Computed values

Within WC, HfMoN2 (P-6m2) (on the lattice of HfNbN2) is found to have a calculated E$_{gap}$ of 0.0 eV.

Within HSEsol, delafossite LaCuO$_2$ is found to have a calculated E$_{gap}$ of 3.9 eV.

Within r2SCANh, delafossite CuGaO$_2$ is found to have a calculated E$_{gap}$ of 2.1 eV. In the lab, it shows a band gap of 2.55 eV (powder, optical absorption).

hcp Os (external pressure of 3 GPa) was studied in PBEsol, where its calculated E$_{gap}$ equals 0.0 eV. When Os (P63/mmc) at ambient pressure is measured, the band gap is 0 eV (a metal, no gap).

Within r2SCAN, PdTe2 (P-3m1) (+1.6% biaxial strain in the (0001) plane) is found to have a calculated E$_{gap}$ of 0.0 eV. As measured, unstrained PdTe2 (C6, P-3m1) has a band gap of 0 eV (a metal, no gap).

rock-salt RbI (Fm$\bar{3}$m) was studied in PBE0@PBE, where its calculated E$_{gap}$ equals 5.6 eV. As measured, it has a band gap of 6.1 eV (rocksalt).

alpha-LiAlO2 (R-3m) was studied in HSE06@PBE, where its calculated E$_{gap}$ equals 8.3 eV.

Within LDA, InAlP$_2$ (P$\bar{4}$m2) is found to have a calculated E$_{gap}$ of 1.3 eV. Experiment gives In0.5Al0.5P (zincblende random alloy, F-43m) a smallest direct gap of 2.6 eV (film, low-temperature optical absorption).

rock-salt BaSe (Fm$\bar{3}$m) (+2% (001) biaxial strain, out-of-plane dimension fixed) was studied in HSE06@PBE, where its calculated E$_{gap}$ equals 2.7 eV. Experiment gives unstrained BaSe (Fm-3m) a band gap of 3.6 eV.

Within GW (G0W0@PBE), Al$_3$PSb$_2$ (I$\bar{4}$m2) is found to have a calculated E$_{gap}$ of 1.5 eV.

Within GFN1-xTB (tight binding), AlB$_3$N$_4$ (P$\bar{4}$3m) (+1.12% shear, axes [110] and [001]) is found to have a calculated E$_{gap}$ of 5.2 eV.

GaN (under uniaxial strain of -3% in the [0001] direction, other dimensions fixed) was studied in GW (G0W0@PBE), where its calculated E$_{gap}$ equals 3.3 eV. As measured, unstrained GaN (P63mc) has a band gap of 3.5 eV (bulk).

Within HSE03, BePbSnSe$_3$ (P3m1) is found to have a calculated E$_{gap}$ of 0.0 eV.

WNbMo$_2$ (Fm$\bar{3}$m) (using the TaNbMo$_2$ cell parameters) was studied in r2SCAN, where its calculated E$_{gap}$ equals 0.0 eV.

Within PBEsol, MgZnSe$_2$ (P3m1) (under biaxial strain of -1% in the (0001) plane) is found to have a calculated E$_{gap}$ of 1.6 eV.

cubic Na$_2$S was studied in GW (G0W0@PBE), where its calculated E$_{gap}$ equals 4.3 eV.

Within PBE, calcite CaCO$_3$ (external pressure of 5 GPa) is found to have a calculated E$_{gap}$ of 5.2 eV.

rock-salt SrTe (Fm-3m) (-1% uniaxial strain along [001]) was studied in HSE06@PBE, where its calculated E$_{gap}$ equals 2.4 eV. Experimentally, unstrained SrTe (Fm-3m) has a smallest direct gap of 3.6 eV (optical spectroscopy).

ZnF$_2$ (P4$_2$/mnm) (using the MgF$_2$ cell parameters) was studied in optB88-vdW, where its calculated E$_{gap}$ equals 3.5 eV. Measurements on unstrained ZnF2 (P42/mnm) find a band gap of 7.0 eV.

Within r2SCAN, TiS$_2$ (Pbcn) is found to have a calculated E$_{gap}$ of 0.5 eV. In experiments on TiS2 (CdI2 type, P-3m1), the band gap is 0.3 eV (single crystal).

Within GW (G0W0@PBE), ZnO (F-43m) (-1.5% uniaxial strain along [111]) is found to have a calculated E$_{gap}$ of 1.8 eV. As measured, unstrained ZnO (zinc blende, F-43m) has a band gap of 3.27 eV.

ringwoodite (Mg$_2$SiO$_4$) (under biaxial strain of -1.6% in the (001) plane) was studied in PBE, where its calculated E$_{gap}$ equals 5.3 eV. In experiments on unstrained Mg2SiO4 (Pnma), the optical gap is 8.4 eV (optical absorption and reflectivity).

MgZnO$_2$ (R$\bar{3}$m) (under biaxial strain of +3% in the (0001) plane) was studied in LDA, where its calculated E$_{gap}$ equals 2.6 eV. When Mg0.5Zn0.5O (alloy) is measured, the band gap is 4.5 eV (film).

Within r2SCAN, LaScInN$_3$ (I4mm) (using the YScInN$_3$ cell parameters) is found to have a calculated E$_{gap}$ of 0.6 eV.